Calculated properties

r2SCAN gives Ta3Ru in Cmcm a density of states within about 0.2 eV of the Fermi energy of 0.459 states/eV per atom.
SevenNet-0 (machine-learned potential) predicts that ScPd4Au in F-43m (remark: without LO-TO splitting) has a highest optical phonon frequency at Γ of 311 1/cm.
r2SCAN predicts that Lu2VAsO8 in I-4m2 (remark: doubtful) has a hole effective mass mh* harmonically averaged over directions of 5.665 m0.
r2SCAN gives Ag2ZnSnTe4 in I-4 (+2.25% biaxial strain in the (001) plane) a strain energy per atom of 4.161 meV per atom and a half-trace of the in-plane stress tensor (compression negative) of 0.900 GPa.
r2SCAN+rVV10 gives Mo3ZrSe8 in P-3m1 a volume of 21 Å³/atom.
PBEsol predicts that Pd2AuZn3 in P4/mmm (at 2.5 GPa) (remark: without LO-TO splitting) has a highest optical phonon frequency at Γ of 214 1/cm.
LDA gives Na2MgGeTe4 in I-42m a calculated E_gap of 0.2 eV.
r2SCAN predicts that Zn9AlGa2 in P-1 has a density of states within about 0.4 eV of the Fermi energy of 0.263 states/eV per atom and a highest zone-center phonon frequency of the computed cell of 286.6 1/cm.
PBEsol+D3 predicts that ordered Zn0.6Cd0.4S0.4Te0.6 in Cm has a ΔHf of -0.4 eV atom⁻¹.
r2SCAN predicts that ScPdSn in F-43m has a c44 of 33.89 GPa, a VRH Poisson's ratio of 0.345, an isotropic aggregate VP of 4.670 km/s, a transverse elastic wave velocity in the polycrystal of 2.274 km/s and a Debye temperature from elastic wave velocities of 272.9 K.
r2SCAN gives AlGa3O4 in C2 a mean electronic dielectric constant ε∞ of 4.253 and a polarization-averaged long-wavelength refractive index of 2.062.
LDA gives Co4PtNi in P6/mmm (at 9 GPa) a density of states within about 0.2 eV of the Fermi energy of 1.159 states/eV per atom, a spin polarization near EF of -76.38 % and a maximum site-projected spin moment of 1.683 μ_B.
r2SCAN predicts that CuInGe2O6 in R3 has a ΔHf of -1.4 eV atom⁻¹.
MACE-MPA-0 (machine-learned potential) predicts that Ge4MgSSe4 in R3m has a bulk modulus K of 29 GPa.
r2SCAN+rVV10+SOC gives Hf4ZnInN2 in P-6m2 a density of states within about 0.2 eV of the Fermi energy of 0.308 states/eV per atom.
PBE0 gives Cd2Be3S2Te3 in R3m a calculated E_gap of 1.6 eV.
PET-OMat-S (machine-learned potential) predicts that HfTiPdCu in P4mm (remark: without LO-TO splitting) has a highest optical phonon frequency at Γ of 253 1/cm.
r2SCAN gives lead dioxide in I4_1/amd (+1.5% biaxial strain in the (100) plane) (remark: without LO-TO splitting) a highest optical phonon frequency at Γ of 638 1/cm. As measured, unstrained PbO2 (P42/mnm) has a highest zone-centre phonon of 653 cm⁻¹ (Raman).
PET-OMAD-S (machine-learned potential) predicts that Al2GeTe in I-42d has a bulk modulus K of 52 GPa.
LDA predicts that K2ZnZrS4 in P2/m has a hole effective mass mh* harmonically averaged over directions of 0.529 m0, a Voigt–Reuss–Hill shear modulus of 25.25 GPa, an E_Hill of 65.85 GPa, a VRH Poisson's ratio of 0.304 and an isotropic aggregate VP of 5.038 km/s.
HSE06 predicts that HfAu3S4 in P-43m has a bulk modulus K of 28 GPa.
PET-OMAD-S (machine-learned potential) gives SrCuO2 in Cmcm (-3% biaxial strain in the (010) plane, other dimensions held) a wavenumber of the lowest-lying optical phonon at the Brillouin zone centre (negative if imaginary) of 77.77 1/cm.
r2SCAN+D3(BJ) predicts that BaSr4N2O2 in C2/m (remark: without LO-TO splitting) has a highest optical phonon frequency at Γ of 452 1/cm.
PBEsol gives CrGe2 in P6222 a Voigt–Reuss–Hill shear modulus of 109.5 GPa, an E_Hill of 268.1 GPa, a c11 of 292.0 GPa, a c12 of 73.56 GPa and a c13 of 99.29 GPa.
r2SCAN gives NaPS2 in Cc a mean electronic dielectric constant ε∞ of 4.612 and a polarization-averaged long-wavelength refractive index of 2.148.
DD-RSH-CAM+SOC gives MgZn2As2 in P-3m1 a calculated lowest direct bandgap of 1.515 eV.
PBEsol gives Sr2BiSbO6 in R-3 an εs of 30.
PET-OMAD-S (machine-learned potential) predicts that BaLaCu2Ge2 in P4mm has a c44 of 10.99 GPa, a VRH Poisson's ratio of 0.267, an isotropic aggregate VP of 3.245 km/s, a transverse elastic wave velocity in the polycrystal of 1.830 km/s and a Debye temperature from elastic wave velocities of 212.7 K.
AM05 predicts that Ta2Ru2CN3 in Pmm2 (remark: doubtful: it includes the strain energy of another functional's geometry) has a ΔHf of -0.4 eV atom⁻¹.
MACE-MPA-0 (machine-learned potential) gives Ba2SrAu in Amm2 a volume of 48 Å³/atom.
r2SCAN+SOC gives In3BAsSb3 in R3m a ΔHf of 0.1 eV atom⁻¹.
r2SCAN+D3(BJ)-ATM predicts that SiSO in I2_12_12_1 (remark: doubtful: the cell and its end members may not have kept one structure) has an energy relative to the composition-weighted average of SiS2 and SiO2 in their I-42d forms of 97.47 meV per atom.